C12: calculated and measured

CoTi (Pm-3m)
- calculated, EAM (force field): 127.3 GPa
- calculated, PET-OMat-S (machine-learned potential): 108.4 GPa
- calculated, r²SCAN: 102.8 GPa
- calculated, GGA-PBE: 119.1 GPa
- calculated, GGA-PBEsol: 150.8 GPa
- expt.: 129 GPa (rectangular parallelepiped resonance)

face-centered cubic Co
- calculated, AM05: 190.6 GPa
- calculated, r²SCAN: 175 GPa
- calculated, LDA: 218.6 GPa
- calculated, GGA-PBE: 172.9 GPa
- calculated, GGA-PBEsol: 196 GPa
- calculated, r2SCAN+rVV10: 183.1 GPa
- calculated, PET-OMat-S (machine-learned potential): 132.7 GPa
- calculated, SevenNet-l3i5 (machine-learned potential): 83.32 GPa
- expt.: 160 GPa (298 K)

spinel Mg2SiO4
- calculated, GGA-PBE: 97.96 GPa
- calculated, MACE-MPA-0 (machine-learned potential): 98.94 GPa
- calculated, GGA-PBEsol: 113 GPa
- calculated, rigid-ion Morse (force field): 124.1 GPa
- calculated, r²SCAN: 115 GPa
- expt.: 112 GPa (ringwoodite, single crystal, 298 K, adiabatic)
- expt.: 114 GPa (ringwoodite (γ), single crystal, Brillouin scattering)

Cu (Fm-3m)
- calculated, PW91: 121.5 GPa
- calculated, GGA-PBE: 122.1 GPa
- calculated, SevenNet-0 (machine-learned potential): 126.6 GPa
- calculated, rVV10: 120.3 GPa
- calculated, SCAN: 139 GPa
- calculated, PET-OMAD-S (machine-learned potential): 135.5 GPa
- calculated, MACE-MPA-0 (machine-learned potential): 117.4 GPa
- calculated, r²SCAN: 143.7 GPa
- expt.: 121 GPa (single crystal, 300 K)
- expt.: 121.4 GPa (fcc)

diamond (C)
- calculated, BEEF-vdW: 116 GPa
- calculated, HSE: 137 GPa
- calculated, r²SCAN: 121.4 GPa
- calculated, LDA: 149 GPa
- calculated, revPBE: 117 GPa
- calculated, SevenNet-0 (machine-learned potential): 266.5 GPa
- calculated, GGA-PBEsol: 141.5 GPa
- calculated, PBE+D3(BJ): 125 GPa
- expt.: 125 GPa (diamond, single crystal, 298 K, adiabatic)
- expt.: 125.2 GPa (diamond)

sphalerite (ZnS)
- calculated, PW91: 56.91 GPa
- calculated, PBE0: 61.6 GPa
- calculated, GGA-PBEsol: 65.37 GPa
- calculated, PBE+D3: 63.3 GPa
- calculated, AM05: 60.94 GPa
- calculated, r²SCAN: 64.4 GPa
- calculated, revPBE+D3: 65.7 GPa
- calculated, LDA: 71.44 GPa
- expt.: 65.3 GPa (zincblende, 300 K)
- expt.: 64.6 GPa (cubic)

hcp Zn (P63/mmc)
- calculated, HSE: 37 GPa
- calculated, GGA-PBE: 44.4 GPa
- calculated, revTPSS: 62.7 GPa
- calculated, SCAN: 60.4 GPa
- calculated, vdW-DF3-opt2: 54.7 GPa
- calculated, LDA: 64.4 GPa
- calculated, BEEF-vdW: 38 GPa
- calculated, r²SCAN: 49.7 GPa
- expt.: 34.2 GPa (single crystal, 298 K, adiabatic)
- expt.: 36.4 GPa (single crystal, 300 K)

T1-Mo5Si3
- calculated, r²SCAN: 182 GPa
- expt.: 174 GPa (single crystal)